Computed values

tetragonal MnPt₇Si₂ [I4/mmm, no. 139] by r²SCAN (remark: doubtful: it includes the strain energy of another functional's geometry) → formation energy per atom -0.7 eV/atom
tetragonal BaSrCa₂Bi₂O [I4mm, no. 107] by MACE-MPA-0+D3(BJ) (machine-learned potential) → C44 23.46 GPa, Poisson's ratio (Voigt–Reuss–Hill average) 0.226, longitudinal wave speed cL in a polycrystal 3.740 km/s, transverse elastic wave velocity in the polycrystal 2.224 km/s, elastic-constant Debye temperature TD 237.7 K
orthorhombic ordered Hg₀.₈Cd₀.₂Se₀.₈Te₀.₂ [Imm2, no. 44] by Stillinger-Weber (force field) → lowest zone-center optical phonon frequency (negative if imaginary) 35.08 cm-1
trigonal ordered Mg₀.₅Zn₀.₅S [P3m1, no. 156] by HSEsol → me* 0.22 m₀
orthorhombic CrGa₂As₂ [Ibam, no. 72] by GGA-PBEsol → formation energy per atom -0.2 eV/atom
orthorhombic SnPbSeTe [Pmmm, no. 47], at p = 2 GPa by HLE17 → calculated E_gap 0.0 eV
Fe3In2 [R-3m] by MACE-MPA-0 (machine-learned potential) (remark: without LO-TO splitting) → highest Γ-point phonon frequency 189 cm-1
trigonal ordered Ga₀.₅Al₀.₅P₀.₅As₀.₅ [P3m1, no. 156], ε_biax = +1.5% in the (0001) plane by HSE → me* 0.13 m₀
orthorhombic ordered In₀.₈Ga₀.₂As₀.₆Sb₀.₄ [Imm2, no. 44], ε_biax = +2.25% in the (010) plane by HSE → DOS within ~0.2 eV of EF 0.444 states/eV per atom
triclinic C₄H₆N₄O₃Se₂ [P-1, no. 2], ε_biax = -2.4% in the (100) plane by r2SCAN+D3(BJ)-ATM → calculated E_gap 3.5 eV
hexagonal Fe₃Ir [P6₃/mmc, no. 194], ε_biax = +1.5% in the (0001) plane by vdW-DF-cx → DOS within ~0.2 eV of EF 1.244 states/eV per atom
monoclinic Fe₂Co₂Ni₅ [C2/m, no. 12] by r²SCAN → DOS within ~0.2 eV of EF 0.823 states/eV per atom, electron spin polarization in an energy window around EF -67.17 %, max. atomic spin moment ms 2.944 Bohr magnetons
monoclinic RhCoRu₂Ni₂ [Cm, no. 8], at p = 4 GPa by GGA-PBEsol → length of lattice vector a 5.191 Å, b lattice parameter 8.249 Å, unit-cell parameter c 6.751 Å, crystallographic density Dx 11.27 g/cc, average nearest-neighbour interatomic distance 2.499 Å, distance from rhodium to the closest atom in its first coordination shell 2.541 Å
orthorhombic PbSnMgTe₃ [Imm2, no. 44], ε_biax = +2% in the (100) plane by HSE → calculated min. direct gap 1.247 eV, total energy per atom referenced to zero strain 6.186 meV/atom, mean in-plane stress σ∥ (positive = tensile) 1.550 GPa
InGa3SbAs3 [P3m1] by M06 → calculated min. direct gap 0.651 eV
orthorhombic ZnSn₂Se₃ [Immm, no. 71] by SOGGA → mean atomic volume 23 Å³ per atom
rhombohedral Lu₂SiSe [R-3m, no. 166] by r2SCAN-L → mean atomic volume 23 Å³ per atom
Ga4NAs2P [R3m] by vdW-DF2 → DOS within ~0.2 eV of EF 0.071 states/eV per atom
hexagonal UPt₂Sn [P6₃/mmc, no. 194], ε_biax = +2.4% in the (0001) plane by WC → total magnetic moment per atom 0.3 μB/atom
orthorhombic TiAlO₃ [Pnma, no. 62], +3% uniaxial deformation along [010] by r²SCAN → DOS within ~0.4 eV of EF 0.256 states/eV per atom, electron spin polarization in an energy window around EF 99.91 %, max. atomic spin moment ms 0.926 Bohr magnetons, total energy per atom referenced to zero strain 4.747 meV/atom, uniaxial normal stress (compression negative) 5.407 GPa
trigonal NbSnPtS₆ [P3m1, no. 156] by r2SCAN+rVV10 → DOS within ~0.2 eV of EF 0.257 states/eV per atom
triclinic C₂H₇N₃O₂ [P-1, no. 2], at p = 4 GPa by PET-OMat-S+D3(BJ) (machine-learned potential) → mean atomic volume 7 Å³ per atom; vs measured: C2H7N3O2 (P-1) at ambient pressure: volume 7.98 Å³/atom (293 K, diffraction)
ZrSeTe [P2/m] by rev-vdW-DF2 (remark: doubtful: it relaxed to a cell whose proportions differ from the given one's by over 8%) → DOS within ~0.4 eV of EF 0.256 states/eV per atom, ΔE vs. C2/m order 6.698 meV/atom
tetragonal Sr₂FeTaO₆ [P4/mmm, no. 123] by r²SCAN → total magnetic moment per atom 0.5 μB/atom